Simulation summary

Ca<sub>2</sub>ZrSi<sub>4</sub>O<sub>12</sub> (P2<sub>1</sub>/m) by HSE06 → calculated minimum vertical gap between the valence and conduction bands 6.95 eV
Mg<sub>4</sub>MnTe<sub>4</sub>Se (Cm) by HSE06 → heat of formation -1.05 eV/atom
BiSbTe<sub>3</sub> (R3m) by r2SCAN+rVV10 → atomic volume 34.0 Å³/atom
strontium chromium oxide (Sr<sub>4</sub>Cr<sub>3</sub>O<sub>10</sub>) (I4/mmm), double counting: fixed, bands: r2scan, kelvin: 600 by r2SCAN+DMFT at 600 K with a fixed double counting, paramagnetic → E<sub>g</sub> (DMFT, paramagnetic) 0.0 eV, DMFT long-time local moment along one axis in the paramagnetic state, maximum over sites 1.85 μB, largest single-axis instantaneous local moment from dynamical mean-field theory 2.374 μB
Ca2VO3 (P-3m1) by HSE06 → calculated bandgap energy 3.12 eV
potassium magnesium arsenide (KMgAs) (P4/nmm) by the relaxation of a second structure type (r2SCAN+rVV10) → DFT bandgap difference (half-Heusler minus original structure) -0.74 eV, volume change on transformation to the half-Heusler structure 5.9 %
silver niobium telluride (Ag<sub>3</sub>NbTe<sub>4</sub>) (P-43m) by r2SCAN+rVV10 (remark: the crystal is unstable) → −ΔE<sub>rxn</sub> for O<sub>2</sub> uptake 7.36 eV per molecule
magnesium ruthenium oxide (Mg<sub>2</sub>Ru<sub>2</sub>O<sub>7</sub>) (I4<sub>1</sub>22), (101)-oriented surface by r2SCAN (remark: may be polar) → surface energy per unit area 1.13 J/m^2
lead aluminum oxide (PbAl<sub>2</sub>O<sub>5</sub>) (Cmcm) by r2SCAN → heat of formation -2.31 eV/atom
hematite (Fe<sub>2</sub>O<sub>3</sub>) by r2SCAN+U → bulk modulus K 215 GPa [expt.: bulk modulus = 203 GPa (hematite, 298 K)]
Cs<sub>6</sub>Na<sub>2</sub>MnW<sub>6</sub>O<sub>24</sub>·12H<sub>2</sub>O (R-3m) by r2SCAN+U+rVV10 → shear modulus μ 10 GPa, Young's modulus 29 GPa
cubic perovskite SrFeO3 (Pm-3m) by HSE06 (remark: the magnetic order is undecided) → net magnetic moment μ 0.80 μB/atom [expt.: saturation moment per atom = 0.7 μB (in a saturating field, 4 K, pulsed-field magnetization along [111])]
Ti2C (R-3m), double counting: fixed, bands: r2scan, kelvin: 600 by r2SCAN+DMFT at 600 K with a fixed double counting, paramagnetic → E<sub>g</sub> (DMFT, paramagnetic) 0.0 eV, DMFT mass enhancement 1.14, DMFT long-time local moment along one axis in the paramagnetic state, maximum over sites 0.10 μB, largest single-axis instantaneous local moment from dynamical mean-field theory 1.55 μB
yttrium molybdenum oxide (YMoO<sub>3</sub>) (Pnma) by r2SCAN → calculated density 6.37 g/cm³, formation energy with respect to competing phases 148 meV per atom, cohesion energy 6.46 eV/atom
V (Im-3m) by r2SCAN → atomic volume 13.3 Å³/atom [expt.: volume = 13.85 Å³/atom (300 K, diffraction)]
manganese cobalt silicide (Mn<sub>3</sub>Co<sub>8</sub>Si<sub>5</sub>) (Pm-3m), j: 0.0, double counting: fixed, bands: pbesol, kelvin: 600 by PBEsol+DMFT at 600 K with J = 0 eV and a fixed double counting → magnetic-ion share of the DMFT DOS at the gap edge where that share is smaller (0 if gapless or if a wide band sets the gap) 0.00 %
Bi2GeTe4 (R-3m) by r2SCAN+rVV10 → bulk modulus K 32 GPa
lithium barium iron nitride (LiBa<sub>2</sub>Fe<sub>2</sub>N<sub>3</sub>) (C2/c), (101)-oriented surface by r2SCAN → surface energy per unit area 0.82 J/m^2
Fe-Zn compound Fe<sub>13</sub>Zn<sub>3</sub> (Amm2) by r2SCAN → net magnetic moment μ 2.13 μB/atom
CeNi(BO<sub>3</sub>)<sub>2</sub> (R-3) by r2SCAN+U → atomic volume 10.6 Å³/atom
vanadium germanide (V<sub>5</sub>Ge<sub>3</sub>) (I4/mcm), compare: elements by PBEsol → PBEsol equilibrium volume 13.38 Å³/atom, PBEsol formation energy -0.436 eV/atom, maximum local magnetic moment (PBEsol) 0.00 μB [expt.: formation enthalpy = -331.8 kJ/mol (tetragonal, 298 K); V5Ge3 (P63/mcm): volume = 14.23 Å³/atom (diffraction)]
infinite-layer CaCuO<sub>2</sub> by r2SCAN → net magnetic moment μ 0.00 μB/atom
B<sub>5</sub>H<sub>9</sub>(332) surface (I4mm) by r2SCAN → surface energy per unit area 0.04 J/m^2
Ga<sub>2</sub>GeO<sub>5</sub> (Pnnm) by r2SCAN → shear modulus μ 63 GPa, Young's modulus 163 GPa